1. GaSiS3 [P1]: r2SCANh mean atomic volume 23 Å^3/atom
2. YBiO [P4/nmm, tetragonal]: r2SCAN+rVV10 mean atomic volume 21 Å^3/atom
3. BaCaSiO4 [P2_12_12_1, orthorhombic]: PBE0 mean atomic volume 14 Å^3/atom [expt.: BaCaSiO4 (P63mc): volume = 13.17 Å³/atom (diffraction)]
4. CaSiTeO6 [P-6c2, hexagonal]: r2SCAN mean atomic volume 12 Å^3/atom
5. Nb6I13F [C222_1, orthorhombic]: r2SCAN+rVV10 mean atomic volume 35 Å^3/atom
6. PbZn2Re2TeO14 [P-31c]: r2SCAN+rVV10 mean atomic volume 14 Å^3/atom
7. Na2MgSnSe4 [I-42m, tetragonal]: PBEsol mean atomic volume 24 Å^3/atom
8. Ti2TaPbC2Sb [P2_1/m, monoclinic]: r2SCAN mean atomic volume 17 Å^3/atom
9. ReOs3Ir3H6 [P63/m]: r2SCAN mean atomic volume 10 Å^3/atom
10. Zn(N3)2 [C2, monoclinic]: r2SCAN+rVV10 mean atomic volume 14 Å^3/atom
11. LiPd6Pb [P6_3/mmc, hexagonal]: r2SCAN mean atomic volume 16 Å^3/atom
12. CdAl2O4 [R-3m, rhombohedral]: r2SCAN mean atomic volume 11 Å^3/atom